(010) NiPdSi2 surface in Pmmn, 8.2 Å film by PBEsol → electronic density of states near the Fermi level (within about 0.2 eV) 0.290 states/eV per atom
(010) PdPtSi2 surface in Pmc21, 17.8 Å film by LDA → surface energy γ 2.38 J/m²
(10-10) iron monoantimonide surface in P63/mmc, 10.3 Å film by PBEsol → work function 4.63 eV
(11-20) BInNP surface in R3m, 8.5 Å film by PBE → surface energy γ 0.82 J/m²
ordered WS0.25Se1.75 in Pm by PBE+D3(BJ) → lattice parameter a 5.652 Å, b-axis length 3.264 Å, unit-cell parameter c 12.73 Å, lattice angle β of the conventional cell 90.01 degrees
Ga6NP5 in Cm by r2SCAN → average volume per atom 18.6 Å³ per atom
delta-tungsten mononitride by PBEsol → electronic density of states near the Fermi level (within about 0.2 eV) 0.512 states/eV per atom, avg. Fermi velocity vF 7.103 10⁵ m/s
(110) GeIrNiSi surface in Pmm2, 4.5 Å film by r2SCAN+rVV10 → electronic density of states near the Fermi level (within about 0.2 eV) 0.584 states/eV per atom
(11-20) CuNi surface in P-6m2, 4.9 Å film by PBE (remark: doubtful) → electronic density of states near the Fermi level (within about 0.2 eV) 1.468 states/eV per atom
Y2O3, (0001) film, about 10 Å thick by PBEsol → ionization energy 3.61 eV
Ca4P2O in I4/mmm, (100) surface, 9.0 Å film by r2SCAN → electron affinity χ 1.90 eV
(001) Pd2Pt surface in I4/mmm, 17.8 Å film by PBE → work function 5.04 eV
lithium gallium telluride, (11-20)-oriented film, about 11 Å thick (on the ordered crystal's own axes) by PBE → electron affinity χ 4.53 eV
defect chalcopyrite zinc thiogallate in I-4, Ga-site Si (Si_{Ga}) (site 1 of 2), 1 in 10 by WC (remark: doubtful: it includes the strain energy of another functional's geometry) → substitutional energy 1.96 eV
silica, (0001)-oriented film, about 9 Å thick, with Se for the outermost O by PBE0@PBE → electron affinity χ 3.27 eV
chalcopyrite copper gallium telluride, Te-site Se (Se_{Te}), 1 in 16 by B3LYP → theoretical largest energy gap near the Fermi level 1.456 eV, theoretical gap between the highest occupied and lowest unoccupied levels 1.456 eV; vs measured: undoped CuGaTe2 (chalcopyrite, I-42d): band gap 1.23 eV
Ta3Ge2Si4 in C2, (001) surface, 6.7 Å film by PBE → surface energy γ 1.98 J/m²
MoS2, sheet by PBE → electron affinity χ 4.27 eV
(0001) indium oxide surface in P3121, 4.9 Å film by PBEsol → surface energy γ 1.31 J/m²
ZrO2 in P42/nmc by r2SCAN+rVV10 → theoretical minimum direct band gap 4.692 eV; vs measured: ZrO2 (tetragonal, P42/nmc): smallest direct gap 5.87 eV (film, nanostructure, 5 nm layers in Al2O3 nanolaminate, Al2O3 absorption subtracted, optical transmission and reflection)
AuCdSb in F-43m, (110) surface, 9.4 Å film by PBE → average distance from each atom to its closest neighbor 2.834 Å, vertical distance between the film's topmost and bottommost nuclei 7.263 Å, min. internuclear distance 2.788 Å
GaInO3 in R-3, (10-11) surface, 8.6 Å film by PBE (remark: doubtful: it includes the strain energy of another functional's geometry) → surface energy γ 1.40 J/m²
aluminum hydride in Pnnm, neutral Al vacancy (V_{Al}) (site 1 of 2), 48-atom cell by PBEsol → theoretical largest energy gap near the Fermi level 2.224 eV, theoretical gap between the highest occupied and lowest unoccupied levels 0.000 eV; vs measured: undoped AlH3 (R-3c): optical gap 3.72 eV (powder, UV-vis diffuse reflectance absorption edge)
(100) CaMn5S6 surface in C2/m, 16.6 Å film by PBE (remark: not the ground state) → average distance from each atom to its closest neighbor 2.496 Å, vertical distance between the film's topmost and bottommost nuclei 15.13 Å, min. internuclear distance 2.344 Å
vacancy-ordered double perovskite Rb2TeCl6 in Fm-3m, (111) surface, 18.3 Å film by LAK (remark: doubtful: it includes the strain energy of another functional's geometry) → surface energy γ 0.11 J/m²
ordered MoS1.5Te0.5 in P21/m, 2D slab, 2 layers by LDA → theoretical E_gap 0.99 eV
(11-20) CoCu surface in P-6m2, 7.4 Å film by PBE → electronic density of states near the Fermi level (within about 0.2 eV) 1.043 states/eV per atom, spin polarization near the Fermi level -73.85 %, maximum atom-resolved spin moment 1.856 Bohr magnetons
CdI2-type platinum diselenide, neutral Se vacancy (V_{Se}), under -2% of biaxial strain in the (0001) plane, 27-atom cell by PBE+D3(BJ) → electronic density of states near the Fermi level (within about 0.4 eV) 0.316 states/eV per atom
(11-20) rhombohedral lanthanum aluminate surface in R-3c, 10.7 Å film by HSE06 → theoretical minimum direct band gap 5.199 eV; vs measured: bulk LaAlO3 (perovskite, R-3c): band gap 5.6 eV
ordered Mg0.5Zn0.5O in C2/m, Zn-site Ga (Ga_{Zn}) (site 2 of 2), 1 in 6 by r2SCAN → lattice parameter a 15.67 Å, b-axis length 3.020 Å, unit-cell parameter c 5.222 Å, average bond length at the dopant site (6 nearest neighbors) 2.080 Å, relative change in mean atomic volume 2.147 %
Mg6SiSn2 in Immm, (001) surface, 21.0 Å film by HSE06 → theoretical minimum direct band gap 0.472 eV
CoNiO6SnTi in R3 by MACE-MPA-0 (machine-learned potential) → incompressibility 175 GPa